Q: What does LDA give for γ'-MoC (space group P63/mmc)?
A: The ΔHf is -0.01 eV atom⁻¹.
Experimentally, MoC (phase not stated) has a formation enthalpy of -28.5 kJ/mol (298.15 K).

Q: What does PBE give for monoclinic ZrO2?
A: The mean atomic volume is 12.0 Å³ per atom.
As measured, it has a volume of 11.74 Å³/atom (diffraction).

Task: estimate the HSE06+D3 result for orthopyroxene MnGeO3 (remark: D3 may have made this false).
Answer: spin moment of manganese 4.19 Bohr magnetons
In experiments on it, the ordered moment is 4.37 μB (orthorhombic, for Mn, 1.1 K, Mn I site).

Q: What does HSE06+D3 give for CsCl-type LaAg (space group Pm-3m)?
A: The aggregate shear modulus is 21.8 GPa, the Young's modulus (isotropic average) is 58.2 GPa, the isotropic Poisson ratio ν is 0.336, the elastic stiffness coefficient c11 is 77.2 GPa, the elastic stiffness coefficient c12 is 50.2 GPa and the elastic stiffness coefficient c13 is 50.2 GPa.
In the lab, it shows a C11 of 60.3 GPa (270 K, elastic constant measurement) and a C12 of 43.2 GPa (270 K, elastic constant measurement).

Q: What does r2SCAN0 give for CsCl-type GaRu?
A: The spin moment of ruthenium is 0.22 Bohr magnetons.

Q: What does HSEsol give for cubic NaClO3?
A: The static dielectric constant ε0 is 5.2.
When NaClO3 (P213) is measured, the static permittivity is 5.76 (301 K, at 1 kHz, constant stress).

Q: What does BEEF-vdW give for Bi2Cs3Br9 perovskite?
A: The mean atomic volume is 43.2 Å³ per atom.
When it is measured, the volume is 38.79 Å³/atom (diffraction).

Q: What does HSE06+D3 give for half-Heusler SnNiHf?
A: The unit cell dimension a is 5.993 Å.
Experiment gives it a = 6.076 Å (laboratory powder XRD).

Task: estimate the B3LYP result for B2 CoHf.
Answer: spin moment of hafnium 0.27 Bohr magnetons and spin moment of cobalt 1.62 Bohr magnetons

Task: estimate the PBE0 result for In2Zn2S5 (space group R3m).
Answer: mean atomic volume 22.2 Å³ per atom
When it is measured, the volume is 22.00 Å³/atom (diffraction).

Task: estimate the PBE result for KCN (space group Pmmn).
Answer: mean atomic volume 23.6 Å³ per atom

Task: estimate the LAK result for KInTe2O6 (space group Pnma).
Answer: mean atomic volume 16.8 Å³ per atom
Experimentally, it has a volume of 16.01 Å³/atom (298 K, diffraction).

Task: estimate the r2SCAN0 result for pyrite-type OsS2.
Answer: unit cell dimension a 5.599 Å
When it is measured, a = 5.62 Å (erlichmanite (pyrite type), synthetic).

Task: estimate the BLYP result for alpha-KHF2 (space group I4/mcm) (remark: the highest of several in any direction).
Answer: ωLO(Γ) 1656 1/cm

Q: What does PBE+D3 give for rock-salt PbTe (space group Fm-3m)?
A: The clamped-ion dielectric permittivity ε(∞) is 28.3.
Experimentally, it has an electronic permittivity of 32.8 (low temperature).

Q: What does rev-vdW-DF2 give for titanite-type CaSi2O5 (space group C2/c)?
A: The mean atomic volume is 10.2 Å³ per atom.
In the lab, CaSi2O5 (C2/c) shows a volume of 10.00 Å³/atom (diffraction).

Q: What does revPBE+D3 give for MnPS3 (space group C2/m) (remark: D3 may have made this false)?
A: The mean atomic volume is 18.7 Å³ per atom.

Task: estimate the HSEsol result for chalcopyrite SnCdAs2.
Answer: calculated band gap Eg 0.25 eV
As measured, it has a band gap of 0.26 eV.

Q: What does HSE06 give for BiSeI (space group Pnma) (on the r2SCAN+rVV10 structure) (remark: it relaxed far from the starting structure)?
A: The calculated band gap Eg is 2.17 eV.
Experimentally, it has an optical gap of 1.32 eV (light polarised E perpendicular to c).

Q: What does rev-vdW-DF2 give for B3 BeS?
A: The ΔHf is -1.18 eV atom⁻¹.
In experiments on it, the formation enthalpy is -56 kcal/mol (zincblende, 298.15 K, solution calorimetry).

Task: estimate the PBE result for ThCr2Si2-type Pd2LaAs2.
Answer: unit cell dimension a 4.351 Å and lattice parameter c 10.518 Å

Q: What does revTPSS give for rock-salt RbI (space group Fm-3m)?
A: The TO(Γ) frequency is 66.0 1/cm.
Measurements on it find a zone-centre TO phonon of 74.3 cm⁻¹ (rock-salt).

Task: estimate the r2SCAN0 result for α-MnMoO4 (space group C2/m).
Answer: spin moment of manganese 4.23 Bohr magnetons

Q: What does LAK give for rhombohedral CsGeBr3 (space group R3m)?
A: The unit cell dimension a is 7.952 Å and the lattice parameter c is 10.304 Å.
Experiment gives it a = 7.905, c = 9.976 Å (powder X-ray diffraction).

Q: What does LDA give for α-Sm (space group R-3m)?
A: The longitudinal velocity of sound is 3.03 km/s, the shear wave velocity is 1.72 km/s and the TD is 182 K.
In the lab, it shows a longitudinal speed of sound of 2.875 km/s (293 K), a transverse speed of sound of 1.618 km/s (293 K) and a Debye temperature of 169.5 K (limiting value at 0 K; ultrasonic or calorimetric, not stated which).

Task: estimate the PBE+D3 result for CsCl-type TlBr (remark: D3 may have made this false).
Answer: mean atomic volume 34.1 Å³ per atom
Measurements on it find a volume of 31.52 Å³/atom (diffraction).

Q: What does MS2 give for B1 RbCl?
A: The longitudinal velocity of sound is 3.15 km/s, the shear wave velocity is 1.74 km/s and the TD is 169 K.
In the lab, it shows a longitudinal speed of sound of 3.07 km/s (298 K), a transverse speed of sound of 1.658 km/s (rock salt, 298 K, Hill average of single-crystal elastic constants, ultrasonic pulse) and a Debye temperature of 161 K (NaCl structure, 298 K, from Debye-Waller factors, X-ray/neutron diffraction or Mossbauer).

Task: estimate the r2SCAN, Reuss's bound, as under hydrostatic pressure result for NaNO2 (space group Imm2).
Answer: bulk elastic modulus 29 GPa
Experimentally, it has a bulk modulus of 21.9 GPa (single crystal, X-ray diffraction in a diamond anvil cell).

Q: What does MS2 give for V (space group Im-3m)?
A: The aggregate shear modulus is 14.4 GPa, the Young's modulus (isotropic average) is 42.1 GPa, the isotropic Poisson ratio ν is 0.464, the elastic stiffness coefficient c11 is 270 GPa, the elastic stiffness coefficient c12 is 159 GPa and the elastic stiffness coefficient c13 is 159 GPa.
Experimentally, it has a shear modulus of 46.4 GPa, a Young's modulus of 130 GPa (293 K), a Poisson's ratio of 0.36 (293 K), a C11 of 229 GPa (single crystal, 300 K) and a C12 of 119 GPa (bcc).

Task: estimate the B3LYP result for Sn2P2Se6 (space group P21/c) (geometry: r2SCAN-rVV10) (remark: it relaxed far from the starting structure).
Answer: calculated band gap Eg 2.23 eV
Experimentally, Sn2P2Se6 (P21/c) has a band gap of 1.73 eV (single crystal).

Q: What does r2SCAN+D4 give for C15 ZrFe2 (space group Fd-3m)?
A: The elastic stiffness coefficient c33 is 233 GPa, the elastic stiffness coefficient c44 is 96.0 GPa and the elastic stiffness coefficient c66 is 96.0 GPa.

Task: estimate the vdW-DF-cx result for Mo3Zn2O8 (space group P63mc).
Answer: mean atomic volume 11.0 Å³ per atom
When it is measured, the volume is 11.03 Å³/atom (293 K, diffraction).